| formula | symmetry | system | theory | remark | result | expt. |
|---|---|---|---|---|---|---|
| Lu8Y7VO24 | P-3m1 | (1 1 0)-oriented surface | r2SCAN | may be polar | γ_surf 1.06 J/m^2 | - |
| Ti3P-type Ta3Ge | - | (1 1 0)-oriented surface | r2SCAN | on (110), next to Ta | ΔE‡_diss(H2O*, r²SCAN) 0.39 eV; dissociative chemisorption energy of H2O with fragments on neighbouring sites at the r²SCAN level -2.60 eV; E_TS for H2O dissociation in r2SCAN -0.582 eV | - |
| Ti6IrGa | Pm-3 | - | PBEsol | - | ρ_calc 7.39 g/cm3; energy above the convex hull of competing phases 13 meV/atom; total density of states (TDOS) at E_F 1.56 per eV per atom | - |
| Pb6SiO8 | F-43m | - | r2SCAN | - | enthalpy of formation -1.60 eV/atom | - |
| BaRhSn4 | Cmcm | - | r2SCAN | - | bulk modulus B_0 62 GPa | - |
| Co8Zn4Ga3Ge | C2/m | - | r2SCAN | - | ρ_calc 9.02 g/cm3; energy above the convex hull of competing phases 40 meV/atom; E_coh 3.58 eV/atom; total density of states (TDOS) at E_F 0.39 per eV per atom | - |
| Ba2ZnTeO6 | Fm-3m | - | PBEsol | - | enthalpy of formation -2.07 eV/atom | - |
| Y24Cu7VO48 | P1 | - | r2SCAN+U | the magnetic order is undecided | largest site-resolved magnetic moment 0.71 Bohr magnetons; saturation magnetic polarisation J_s 0.00 T; energy gain of the FM state over the most stable alternative spin configuration 0.0 meV per magnetic atom | - |
| MgMn2(PO4)2 | P-1 | - | r2SCAN+U | - | bulk modulus B_0 81 GPa | - |
| Pb16FeZr15O48 | P1 | - | r2SCAN | - | enthalpy of formation -2.62 eV/atom | - |
| K2ZrTe3 | P21/c | - | r2SCAN | - | bulk modulus B_0 17 GPa | - |
| NdIr3 | R-3m | (0001)-oriented surface | r2SCAN | - | electron work function 2.82 eV | - |
| Cu3(PO4)2 (copper(II) phosphate) | P-1 | - | r2SCAN | - | mean atomic volume 10.9 Å3/atom | volume = 10.82 Å³/atom (diffraction) |
| NaPb2Se3 | Immm | - | r2SCAN+rVV10 | - | mean atomic volume 26.7 Å3/atom | - |
| BaSm2CoO5 | Immm | - | r2SCAN+U | 4f moments left out | largest site-resolved magnetic moment 2.46 Bohr magnetons; saturation magnetic polarisation J_s 0.00 T; energy gain of the FM state over the most stable alternative spin configuration -53 meV per magnetic atom | - |
| Y3SbTe2 | C2/m | - | PBEsol | - | magnetization M 0.00 μB per atom | - |